AlB2N3 (Cm), -1% uniaxial strain along [100] by rev-vdW-DF2 => calculated Eg^dir 3.302 eV
rhombohedral Bi2Te3 (R-3m), at 3 GPa by M06-2X => calculated Eg^dir 3.051 eV; vs measured: Bi2Te3 (R-3m) at ambient pressure: smallest direct gap = 0.18 eV
SnTiPb2O6 (P4mm) by TPSSh => calculated Eg^dir 2.881 eV
10H-ZnS by DD-r2SCANH => calculated Eg^dir 3.976 eV; vs measured: ZnS (zinc blende, F-43m): band gap = 3.7 eV
ZnHgS2 (P3m1) by r2SCAN meta-GGA => calculated Eg^dir 0.637 eV
Zn2CdMg2Se5 (I-4m2), at the lattice parameters of Mg2CdZn2S5 by HSE06 hybrid DFT => calculated Eg^dir 3.123 eV
LiO (P-62m) by DFT (PBEsol) => calculated Eg^dir 2.940 eV; vs measured: LiO (P63/mmc): optical gap = 3.0 eV (powder, 295 K, UV/Vis diffuse reflectance)
Sr4SbTe2Cl (I4/mmm) by HSE06 hybrid DFT => calculated Eg^dir 1.783 eV
cinnabar-type CdTe (P3121) by DFT (PBEsol) (remark: doubtful: the gap is so narrow that the bands may be crossed or inverted) => calculated Eg^dir 0.157 eV; vs measured: CdTe (zinc blende, F-43m): band gap = 1.5 eV
ScHfTaO6 (P42nm), +4.5% uniaxial strain along [100], other dimensions held by HSE06 hybrid DFT => calculated Eg^dir 4.983 eV
Zn5Cd2Te7 (R3m) by MS-B86bl => calculated Eg^dir 1.031 eV
Ca2BaAs2 (P-3m1) by r2SCAN meta-GGA => calculated Eg^dir 1.841 eV